Calculations on ZnBr₂ (R-3m) with r2SCAN+D4 yield a mean electron effective mass of 0.52 electron masses.

Calculations on Na₂₁Ba₅B₂₄ (P4/mmm) (wavelength: 800, thickness: 10) with r2SCAN, for the best-conducting or the mean polarisation (remark: above a zero of ε1 at 2.77 eV that is too damped to count) yield an energy of the lowest plasmon for the best-conducting or the mean polarisation of 9.19 eV.

Calculations on BaCuZnAs₂ (I-4m2) with r2SCAN+rVV10 yield a formation energy of -0.7 eV per atom.

With r2SCAN, from the Fermi surface, we obtain for Hf2NCl2 (R-3m) a mean plasma frequency of 4.54 eV.

With r²SCAN, we obtain for WZ InP a mean electron effective mass of 0.10 electron masses. In experiments on InP (P63mc), the electron mass is 0.078 m_e (nanostructure, along c, magneto-photoluminescence up to 29 T).

Calculations on RhTe₆Cl₃ (R-3c) with r2SCAN+D4 yield a volume of 29 Å³ per atom.

Calculations on UTc₂Sn (Fm-3m) with r²SCAN yield a density of 12.61 g/cm³, a cohesive energy of 5.44 eV/atom and a states at Fermi level of 0.846 per eV per atom.

With r²SCAN, we obtain for TlLaSe₂ (R-3m) an electronic permittivity by r2SCAN of 7.04.

Calculations on Tl₄CaBr₆ (C2/m) with r2SCAN+rVV10 (remark: without LO-TO splitting) yield a highest zone-center phonon frequency of 192 cm⁻¹.

With r²SCAN, we obtain for Mo2CoB2 (Immm) a volume of 10 Å³ per atom.

Calculations on Cs₂AuP (Cmcm) with r2SCAN+rVV10 yield a static dielectric constant of 13.

Calculations on vulcanite CuTe with linear response in PBEsol yield an electron-phonon coupling λ of 0.53.